Computed values

[HSEsol] ordered Sc0.5In0.5N (R-3m): theoretical minimum direct energy gap = 3.724 eV
[HSE03] K2TeCl3Br3 (R3m): theoretical minimum direct energy gap = 2.999 eV
[GGA-PBEsol] Sc2AlN3 (R3), on the lattice of Ga2AlN3: theoretical minimum direct energy gap = 3.103 eV
[GGA-PBEsol] rock-salt InN (Fm-3m), on the lattice of ScN: theoretical minimum direct energy gap = 2.045 eV [experiment: unstrained InN (P63mc): band gap = 0.7 eV (approximate)]
[HSE06@PBE] indium telluride (InTe) (P6_3/mmc), -3.6% biaxial strain in the (0001) plane: theoretical minimum direct energy gap = 1.554 eV [experiment: InTe (P63/mmc): band gap = 2.1 eV (film, 1 layer, scanning tunnelling spectroscopy)]
[B3LYP] rubidium zinc scandium nitride (RbZnScN2) (P-4m2): theoretical minimum direct energy gap = 3.254 eV
[PBE0] SnGe3Te4 (C2/m), -2.4% uniaxial strain along [100] (remark: doubtful: the k-points may have missed a band edge, or a crossing of bands): theoretical minimum direct energy gap = 0.502 eV
[mBJ] ordered AlSe0.5S0.5 (Pmn2_1): theoretical minimum direct energy gap = 2.825 eV
[GW (G₀W₀@PBE)] C (Fd-3m), +1.5% biaxial strain in the (111) plane, other dimensions held: theoretical minimum direct energy gap = 7.062 eV [experiment: unstrained C (diamond, Fd-3m): smallest direct gap = 7.12 eV (single crystal, 133 K, reflectance)]
[GGA-PBEsol] ordered Ge0.5Sn0.5S2, sheet, on the lattice of GeSnSe4: theoretical minimum direct energy gap = 1.178 eV
[GLLB-SC] ordered Ga2Sb0.5P1.5As (Cm), +1% biaxial strain in the (001) plane: theoretical minimum direct energy gap = 0.833 eV
[PBE+D3(BJ)] gallium sulfide (GaS) (P-6m2), on the lattice of GaSe: theoretical minimum direct energy gap = 0.842 eV [experiment: unstrained GaS (P63/mmc): smallest direct gap = 2.92 eV (modulated reflectance at room temperature)]
[HSE06@PBE] InGaSSe (P3m1), +3% biaxial strain in the (0001) plane: theoretical minimum direct energy gap = 0.691 eV
[HSE06@PBE] NbS2Cl2 (C2/m), -2.4% uniaxial strain along [100]: theoretical minimum direct energy gap = 2.320 eV
[r2SCAN meta-GGA] ordered In0.5Al0.5As0.5Sb0.5 (Pm) (remark: doubtful: the gap is so narrow that the bands may be crossed or inverted): theoretical minimum direct energy gap = 0.115 eV
[B3LYP] barium zirconium lead oxide (Ba2ZrPbO6) (Fm-3m), at 5 GPa: theoretical minimum direct energy gap = 4.321 eV
[HSE06 hybrid DFT] InSbSeTe2, sheet: theoretical minimum direct energy gap = 1.201 eV
[PBE0] silver bromide (AgBr) (Fm-3m), on the lattice of AgCl: theoretical minimum direct energy gap = 4.622 eV [experiment: unstrained AgBr (phase not stated): smallest direct gap = 4.44 eV (4.2 K, exciton peak plus binding energy, optical absorption)]
[LAK] scandium lead niobium oxide (ScPb2NbO6) (Amm2): theoretical minimum direct energy gap = 3.244 eV [experiment: ScPb2NbO6 (alloy, Pm-3m): band gap = 3.2 eV (optical absorption edge)]
[GGA-PBE] strontium magnesium tungsten oxide (Sr2MgWO6) (I4/m), -3.6% biaxial strain in the (001) plane, other dimensions held: theoretical minimum direct energy gap = 3.200 eV [experiment: unstrained Sr2MgWO6 (I4/m): optical gap = 3.6 eV (onset of absorption, approximate)]
[HSE06 hybrid DFT] platinum telluride (PtTe2), sheet: theoretical minimum direct energy gap = 1.510 eV
[GGA-PBEsol] In2Al5P2As5 (R3m): theoretical minimum direct energy gap = 0.673 eV
[GGA-PBEsol] Ba3SnO4, sheet, -1% uniaxial strain along a shortest lattice vector: theoretical minimum direct energy gap = 0.834 eV
[PBE+D3(BJ)] Mg2PI (R3m): theoretical minimum direct energy gap = 1.151 eV
[HSE06@PBE] ordered In0.5Ga0.25Al0.25N (Cm), +2.25% uniaxial strain along [100], other dimensions held: theoretical minimum direct energy gap = 1.590 eV
[GGA-PBE] ordered Cs0.25K0.75Cl (Pm-3m), +0.8% biaxial strain in the (001) plane: theoretical minimum direct energy gap = 4.540 eV
[HSE06@PBE] ordered Cd0.5Zn0.5S (Cm): theoretical minimum direct energy gap = 2.527 eV
[GW (G₀W₀@PBE)] ordered Si0.5Ge0.5 (P-6m2): theoretical minimum direct energy gap = 0.879 eV
[GGA-PBE] CuPt-ordered In0.5Ga0.5P (R3m), at 1 GPa: theoretical minimum direct energy gap = 0.801 eV [experiment: In0.5Ga0.5P (CuPt-ordered, R3m) at ambient pressure: band gap = 1.85 eV (298 K, ordered alloy, smallest gap observed)]
[PBE0] Mo2Se3Te (P3m1), -3% biaxial strain in the (0001) plane, other dimensions held: theoretical minimum direct energy gap = 2.290 eV [experiment: Mo2Se3Te (alloy, P63/mmc): optical gap = 1.42 eV (1 layer, photoluminescence peak)]
[PBE0] CuBiO2 (P3m1): theoretical minimum direct energy gap = 2.933 eV
[r2SCAN meta-GGA] PbSiO4 (Cmmm), on the lattice of HfSiO4: theoretical minimum direct energy gap = 1.408 eV